Calculated properties

- Lu3CuAg2O6 (C2/m, No. 12): HSE06+BSE (remark: doubtful) E_b (lowest direct exciton) 0.645 eV, BSE refractive index at 589 nm 2.325
- CoN (F-43m), at 3 GPa: DFT-HSE06 (remark: without LO-TO splitting) highest optical phonon frequency at Γ 684 cm^-1
- MgY2ScAs (P4/mmm, No. 123): DFT-r2SCAN (remark: without LO-TO splitting) highest optical phonon frequency at Γ 375 cm^-1
- In2AlGaSe4 (I-42m, No. 121): MS2 cell volume per atom 25.2 Å³ per atom
- Cu2ThBr6 (P-31m, No. 162): HSE06+D3(BJ) (remark: doubtful: the cell is unstable against strain in DFT) polycrystalline shear modulus in the Voigt-Reuss-Hill approximation 7.78 GPa, Young's modulus (Voigt–Reuss–Hill average) 21.07 GPa, elastic constant C11 40.80 GPa, elastic constant C12 27.49 GPa, elastic constant C13 12.86 GPa, elastic constant C33 33.82 GPa
- Na2LiInI4 (I4/mmm, No. 139): WC E_f -1.17 eV per atom
- Al4NPSbAs (I-4, No. 82): DFT-r2SCAN (remark: without LO-TO splitting) highest optical phonon frequency at Γ 588 cm^-1
- KHO (Cmc21): DFT-r2SCAN static dielectric constant κ 7.7
- CsCoS2 (Immm, No. 71): BEEF-vdW magnetization M 0.64 Bohr magnetons per atom
- Tl2Ag2SeTe (P-6m2, No. 187): SCAN+rVV10 E_f -0.20 eV per atom
- MgSnN2 (I-42d, No. 122), uniaxially strained by -2% along [100]: DSH theoretical E_gap 2.41 eV; vs expt.: unstrained MgSnN2 (alloy, Fm-3m): band gap 2.3 eV
- LiMgSb (P63mc): DFT-PBEsol cell volume per atom 23.6 Å³ per atom
- InAlMo2O8 (P-3m1), +1% biaxial strain in the (0001) plane, other dimensions held: DFT-r2SCAN E_strain 1.990 meV per atom, mean in-plane stress σ_∥ (positive = tensile) 1.936 GPa
- Ta2NbV3Mn6 (Cmmm, No. 65): BLYP theoretical E_gap 0.00 eV
- BaAlIn3 (I4mm): PET-OMAD-S (machine-learned potential) incompressibility 41 GPa
- BiFeO3 (R-3c): vdW-DF-cx magnetization M 0.62 Bohr magnetons per atom; vs expt.: BiFeO3 (perovskite): saturation moment per atom 0.01 μB (in a saturating field, 5 K, weak ferromagnetism of canted antiferromagnet, epitaxial film, SQUID magnetometry)
- La2AlIn3Te6 (Cm, No. 8): DFT-PBEsol incompressibility 32 GPa
- CsKC8N6 (Cm): TPSSh theoretical E_gap 4.84 eV
- SrVF6 (R-3m, No. 166), -1% equibiaxial strain in (11-20): DFT-r2SCAN (remark: doubtful: the cells may differ in a second way, such as a distortion that only some of them made, so their differences needn't come from the stated change; without LO-TO splitting) highest optical phonon frequency at Γ 640 cm^-1
- LaYPdGa (Amm2, No. 38): DFT-PBEsol incompressibility 71 GPa
- Ag2HgGeTeS3 (Cm, No. 8): DFT-HSE06 cell volume per atom 25.3 Å³ per atom
- Sc3CuO6 (P-1), +1.5% biaxial strain in the (010) plane: DFT-r2SCAN (remark: without LO-TO splitting) highest optical phonon frequency at Γ 674 cm^-1
- NiPt2Cu2Ga (P2/m, No. 10): DFT-r2SCAN Pt–neighbour distance averaged over the 12 closest atoms 2.651 angstrom
- VRu2Si (P4/mmm, No. 123): DFT-r2SCAN elastic constant C13 211.4 GPa, elastic constant C33 406.8 GPa, elastic constant C44 137.5 GPa, ν_H 0.299, polycrystalline longitudinal elastic wave velocity v_l 7.051 km/s, transverse sound velocity v_t of the polycrystalline aggregate 3.777 km/s
- Co2AgAl (P3m1, No. 156), uniaxially strained by +1% along [1-100]: DFT-PBEsol magnetization M 0.78 Bohr magnetons per atom
- V4FeNi (P4/mmm): DFT-r2SCAN (remark: doubtful) lowest zone-centre optic mode frequency (negative when imaginary) 137.1 cm^-1
- Fr2CsBiH2F4 (I4/mmm): DFT-PBEsol E_f -1.68 eV per atom
- wurtzite BP (P63mc): M11-L theoretical E_gap 1.35 eV; vs expt.: BP (F-43m): band gap 2.0 eV (300 K)
- Ti3Ir2Pt (P4/mmm, No. 123), -2.4% equibiaxial strain in (001): DFT (LDA) cell volume per atom 14.1 Å³ per atom
- Zr2MoAu (P4/mmm, No. 123), sheared by +2.25% between the [100] and [001] axes: PBEsol+DMFT largest screened d-shell local moment in the paramagnetic phase 0.021 μB, max. instantaneous d moment 1.704 μB, ratio of the quasiparticle effective mass to the band mass 1.037
- TiGa2Al3 (P-4m2, No. 115): DFT-PBEsol theoretical E_gap 0.00 eV
- In3Al3P2Sb4 (P3m1, No. 156): DFT-HSE06 cell volume per atom 28.9 Å³ per atom